Simulation summary

compound & symmetry & case & functional & remark & result & experiment \\
\hline
Ge$_{7}$Si$_{3}$Sn$_{2}$ & P3m1 & sheared by +1.5% between the [1$\bar{1}$00] and [11$\bar{2}$0] axes & GFN1-xTB (tight binding) & - & lowest zone-center optical phonon frequency (negative if imaginary) 21.31 cm⁻¹ & - \\
LiNbO3-type zinc tin trioxide & R3c & - & PET-OMAD-S (machine-learned potential) & - & isotropic average of the lattice thermal conductivity tensor at 300 K 6.324 W/(m·K); 300 K lattice thermal conductivity (LTC) transverse to the c axis 6.120 W/(m·K); lattice thermal conductivity parallel to c (300 K) 6.732 W/(m·K); Tr(κ$_{L}$)/3 at 300 K with zero isotopic mass variance 6.396 W/(m·K) & - \\
SSnTe & I2$_{1}$2$_{1}$2$_{1}$ & uniaxially strained by -1% along [100] & DD-RSH-CAM+SOC & - & calculated bandgap 2.2 eV & - \\
MgAu5 & P-62m & - & r2SCAN meta-GGA & - & lowest zone-center optical phonon frequency (negative if imaginary) 50.00 cm⁻¹ & - \\
Nowotny–Juza lithium zinc phosphide & - & at 12 GPa & PBEsol on HSE06 bands + spin-orbit coupling & - & mean mobility of electrons over crystal directions at 300 K 433.2 cm²/(V s); orientation-averaged mobility of holes at 300 K 304.8 cm²/(V s) & LiZnP (F-43m) at ambient pressure: electron mobility = 5.7 cm²/(V s), hole mobility = 25 cm²/(V s) (295 K, Hall mobility, van der Pauw Hall effect) \\
ordered HfTa$_{0.5}$Nb$_{0.5}$Ge & P$\bar{4}$m2 & - & rev-vdW-DF2 & - & average volume per atom 18 Å³/atom & - \\
AgBaPdSr & F$\bar{4}$3m & - & PET-OMat-S (machine-learned potential) & - & lowest zone-center optical phonon frequency (negative if imaginary) 50.06 cm⁻¹ & - \\
ordered HgS$_{0.6}$Se$_{0.4}$ & R3m & - & PET-MAD-S 1.6 (machine-learned potential) & without LO-TO splitting & highest-frequency Γ mode without LO–TO splitting 267 cm⁻¹ & - \\
NbSbTa$_{2}$ & Ama2 & - & optB88-vdW & - & mean density of states in a window of roughly ±0.2 eV centred on E$_{F}$ 0.463 states/eV per atom & - \\
MgCd4S5 & R3m & -3.6% biaxial strain in the (11-20) plane & HSE06 hybrid DFT & - & strain component in the direction normal to (11$\bar{2}$0) 3.683 % & - \\
Fr$_{4}$P$_{2}$Zn & R$\bar{3}$m & - & HSE06 hybrid DFT & without LO-TO splitting & highest-frequency Γ mode without LO–TO splitting 398 cm⁻¹ & - \\
ordered Rb$_{0.5}$Cs$_{0.5}$ScS$_{2}$ & P$\bar{6}$m2 & - & HLE17 & - & calculated direct gap E$_{g}$,dir 2.615 eV & - \\